According to MACE-MPA-0+D3(BJ) (machine-learned potential), InAlO3 (R32) has an average volume per atom of 11 Å³ per atom. According to GGA-PBE, CoPt5GeSi5 (Pm) has a lattice constant a of 6.036 Å, a lattice parameter b of 3.407 Å, a lattice constant c of 8.444 Å, a calculated density of 11.94 g/cm3, a mean distance to the closest neighbouring atom of 2.426 Å and an angle between the a and c axes of the conventional cell of 92.05 degrees. At the r²SCAN level, Lu (P63/mmc, No. 194) (-2.25% strain applied along the [0001] axis) (remark: doubtful) shows a strain energy of 5.475 meV atom⁻¹. At the DFT-LDA level, PbGeO2 (Cm, No. 8) (lattice parameters set to SnGeO2 values) (remark: doubtful) shows a m_h* (harmonic average over directions) of 1.556 m_0. At the HSE level, Mn2P2S3Se3 (R3) (+1% biaxial strain in the (0001) plane, other dimensions held) shows a computed bandgap energy of 2.6 eV. According to MACE-MPA-0 (machine-learned potential), YSb5O12 (R-3m, No. 166) has a polycrystalline shear modulus in the Voigt-Reuss-Hill approximation of 50.68 GPa, a polycrystalline Young's modulus (Hill) of 128.9 GPa, a single-crystal elastic constant C11 of 194.7 GPa, a single-crystal elastic constant C12 of 60.33 GPa, a single-crystal elastic constant C13 of 50.98 GPa and a single-crystal elastic constant C33 of 143.2 GPa. According to DFT-LDA, RuMo4 (I4/mmm) (remark: doubtful: it includes the strain energy of another functional's geometry) has a formation energy from the elements of 0.3 eV/atom. According to r²SCAN, AuCuAl4 (Cccm, No. 66) (+2.4% strain applied along the [100] axis) has an electronic density of states near the Fermi level (within about 0.4 eV) of 0.339 states/eV per atom. According to GGA-PBEsol, CuZn4O5 (I-4m2) has a formation energy from the elements of -1.3 eV/atom. At the GGA-PBE level, ZnHgSSe (P3m1, No. 156) shows an average volume per atom of 25 Å³ per atom. At the GGA-PBEsol level, Na2SrGeS4 (I-42m, No. 121) (-1.5% strain applied along the [001] axis) shows a strain energy of 1.029 meV atom⁻¹ and a uniaxial stress σ (positive in tension) of -0.823 GPa. According to GFN1-xTB (tight binding), SiGe (P63/mmc) (at 4 GPa) has a DOS at E_F of 0.468 states/eV per atom, a Fermi velocity averaged over the Fermi surface of 6.263 10⁵ m/s and a H − H_ZB of 258.4 meV atom⁻¹. At the SevenNet-0+D3(BJ) (machine-learned potential) level, GaAl3O6 (R32) shows an energy per atom referenced to the R3 atomic arrangement of 6.654 meV atom⁻¹. At the SevenNet-l3i5 (machine-learned potential) level, LiIn (Fd-3m, No. 227) shows a lowest zone-center optical phonon frequency (negative if imaginary) of 101.4 cm⁻¹. At the GGA-PBE level, a two-dimensional crystal of InGaSe2 (under an in-plane biaxial strain of +1.5%) (remark: doubtful) shows an electron affinity of 4.8 eV. According to MACE-MPA-0 (machine-learned potential), Ba2HfRuO6 (Fm-3m, No. 225) (+1.5% strain applied along the [001] axis) has an average volume per atom of 14 Å³ per atom. At the GGA-PBE level, cubic BaTiO3 (Pm-3m) (+5.4% shear strain between [110] and [001]) shows an electron effective mass of 0.59 m_0. When BaTiO3 (P4mm) is measured, the electron mass is 6.5 m_e (n-type). According to GGA-PBE, LiOsO3 (R-3c) (+3% biaxial strain in the (10-10) plane) has an electronic density of states near the Fermi level (within about 0.2 eV) of 0.592 states/eV per atom, a strain energy of 15.92 meV atom⁻¹ and a ⟨σ_∥⟩ (tension positive) of 8.073 GPa. At the MACE-MPA-0 (machine-learned potential) level, Ga7AlN8 (P3m1, No. 156) (under biaxial strain of +2% in the (0001) plane) shows a strain energy of 11.11 meV atom⁻¹ and a ⟨σ_∥⟩ (tension positive) of 7.480 GPa. According to r²SCAN, Cs2PtCl6 (Fm-3m, No. 225) has an average volume per atom of 31 Å³ per atom. Experimentally, it has a volume of 29.41 Å³/atom (diffraction). According to PET-MAD-S 1.6 (machine-learned potential), CdZn4S4Se (R3m) (+1.5% biaxial strain in the (0001) plane) has an average volume per atom of 22 Å³ per atom. According to r²SCAN, ZrMoN2 (C2/m, No. 12) (under biaxial strain of +1.6% in the (001) plane) (remark: doubtful: the average over energy may be far from the value at the Fermi level itself, and can even change the other way) has an electronic density of states near the Fermi level (within about 0.4 eV) of 0.355 states/eV per atom. At the EAM (force field) level, TiMoCoNi (F-43m, No. 216) shows a polycrystalline shear modulus in the Voigt-Reuss-Hill approximation of 34.83 GPa, a polycrystalline Young's modulus (Hill) of 96.52 GPa, a single-crystal elastic constant C11 of 152.3 GPa, a single-crystal elastic constant C12 of 134.9 GPa, a single-crystal elastic constant C44 of 79.11 GPa and a ν_H of 0.386. According to r²SCAN, Hf2Zr2C3N (R3m) (+1.5% uniaxial strain along [0001], other dimensions held) has a computed bandgap energy of 0.0 eV. At the rigid-ion Morse (force field) level, Sr2SnTiO6 (I4/m) (-1% biaxial strain in the (100) plane) shows an average volume per atom of 13 Å³ per atom. At the GGA-PBEsol level, La2AuGe3Si3 (Amm2, No. 38) (P = 2 GPa) shows a lattice constant a of 4.131 Å, a lattice parameter b of 4.020 Å, a lattice constant c of 22.27 Å, a calculated density of 6.977 g/cm3, a mean distance to the closest neighbouring atom of 2.564 Å and a distance from silicon to the closest atom in its first coordination shell of 2.382 Å. At the GGA-PBEsol level, YScAlN3 (Imm2, No. 44) (remark: doubtful) shows an electron effective mass of 0.28 m_0. According to GGA-PBEsol, Cd2STe (P3m1) (-1% uniaxial strain along [11-20]) has a strain energy of 0.286 meV atom⁻¹ and a uniaxial stress σ (positive in tension) of -0.377 GPa. According to GGA-PBE, LuNiBi (F-43m, No. 216) (lattice parameters set to LuNiSb values) has a ν_H of 0.270, a longitudinal sound speed in the polycrystalline material of 4.041 km s⁻¹, a transverse elastic wave velocity in the polycrystal of 2.269 km s⁻¹ and a θ_D from elastic constants of 273.4 K. At the rev-vdW-DF2 level, FeSe (Cmme, No. 67) (P = 2 GPa) shows an electronic density of states near the Fermi level (within about 0.4 eV) of 0.669 states/eV per atom and a largest local spin magnetic moment μ_spin of 1.274 μB. According to WC, HfZrO4 (Cmmm) (+2% uniaxial strain along [100]) has an average volume per atom of 13 Å³ per atom. At the PBE+D3(BJ) level, InAlS3 (Cm) (remark: doubtful) shows an electron effective mass of 0.41 m_0.